DFT results

| crystal | space group | system | functional | result | measured |
|---|---|---|---|---|---|
| hexagonal Y2LuScO6 | P-6m2, #187 | - | SCAN | hole conductivity effective mass (directional harmonic mean) 1.123 mₑ | - |
| monoclinic TiPtPd2Si4 | Pm, #6 | +4.5% shear strain between [010] and [001] | PBEsol | electronic density of states near the Fermi level (within about 0.2 eV) 0.498 states/eV per atom; E_strained − E_unstrained 6.810 meV atom⁻¹; shear stress component 3.269 GPa | - |
| WC-type TaN | - | +2.4% uniaxial strain along [0001] | PBE | a-axis lattice constant 2.939 Å; unit-cell parameter c 2.967 Å; mass density 14.59 g/cm³; ⟨dNN⟩ 2.254 Å; shortest Ta–neighbor distance in the first coordination shell 2.254 Å; longest Ta bond length in the first coordination shell 2.254 Å | unstrained TaN (hexagonal): density = 14.34 g/cm³ (X-ray); unstrained TaN (δ, WC type, P-6m2): a = 2.925, c = 2.876 Å (N-deficient, TaN0.80-TaN0.90) |
| CaC2-type BaO2 | - | +1.6% biaxial strain in the (100) plane | PBEsol | E_strained − E_unstrained 2.983 meV atom⁻¹; mean in-plane stress σ∥ (positive = tensile) 2.088 GPa | - |
| Bi4P2Te5Se | P3m1 | -1% biaxial strain in the (10-10) plane | PBEsol | unit-cell parameter c 22.68 Å; mass density 7.811 g/cm³; ⟨dNN⟩ 2.916 Å; shortest P–neighbor distance in the first coordination shell 2.761 Å; longest P bond length in the first coordination shell 2.880 Å; perpendicular strain ε⊥ along the (10-10) normal 0.746 % | - |
| rhombohedral InGaS3 | R32, #155 | -0.8% biaxial strain in the (0001) plane | HSE06@PBE | computed smallest valence-to-conduction band gap at the same k-point 1.592 eV | unstrained InGaS3 (P61): band gap = 2.73 eV (imaging spectroscopic ellipsometry) |
| tetragonal HfCoNiSi2 | I-4m2, #119 | +3.6% shear strain between [001] and [110] | PBE | electronic density of states near the Fermi level (within about 0.2 eV) 0.538 states/eV per atom; spin polarisation of the electronic states near the Fermi level 9.10 %; maximum local spin moment 0.522 μ_B | - |
| hexagonal BN | P-6m2, #187 | +3% biaxial strain in the (0001) plane, other dimensions held | GW (G0W0 from PBE) | computed smallest valence-to-conduction band gap at the same k-point 5.772 eV | BN (hexagonal (layered), P63/mmc): smallest direct gap = 6.42 eV (film, 300 K, photocurrent excitation spectroscopy) |
| rhombohedral Ag3Co3MnO8 | R-3m, #166 | - | r²SCAN | computed lowest unoccupied minus highest occupied band energy on the Brillouin-zone sampling grid (can exceed the band gap, 0 if smaller than 0.1 eV) 1.07 eV | - |
| monoclinic GeSi3O8 | P2/m, #10 | - | PW91 | hole conductivity effective mass (directional harmonic mean) 1.299 mₑ | - |
| tetragonal Li2PbNBi | P4mm, #99 | - | LDA (VWN) | electronic density of states near the Fermi level (within about 0.2 eV) 0.112 states/eV per atom | - |
| hexagonal Ta4ZrN5 | P-6m2, #187 | - | r²SCAN | enthalpy of formation -1.38 eV atom⁻¹ | - |